| compound | space group | case | theory | remark | volume [Å3/atom] | experiment |
|---|---|---|---|---|---|---|
| EuCuZn4 | Cmmm | - | PBE+U | - | 18.8 | - |
| CuAlSiSe4 | I-4 | -1.5% biaxial strain in the (001) plane | DFT (LDA) | - | 21.6 | - |
| Co5IrTa2 | Amm2, #38 | -1.2% (010) biaxial strain | DFT-PBEsol | - | 12.0 | - |
| high-temperature clinoenstatite (magnesium metasilicate) | - | +3% (001) biaxial strain | DFT-PBE | - | 11.6 | unstrained MgSiO3 (Pbca): volume 10.39 Å³/atom (diffraction) |
| O6Sr2TiZr | P4/mmm, #123 | external pressure of 4 GPa | DFT-r2SCAN | - | 12.9 | - |
| magnetite (Fe3O4) | Fd-3m | -2.4% biaxial strain in the (001) plane | SevenNet-0 (machine-learned potential) | not the ground state | 10.9 | unstrained Fe3O4 (Fd-3m): volume 10.49 Å³/atom (diffraction) |
| FeO6Pb2Ta | Fm-3m, #225 | -1% [001] uniaxial strain | DFT-PBE | not the ground state | 12.6 | - |
| BiTeI | P63mc | - | r2SCAN+D3(BJ) | - | 38.7 | - |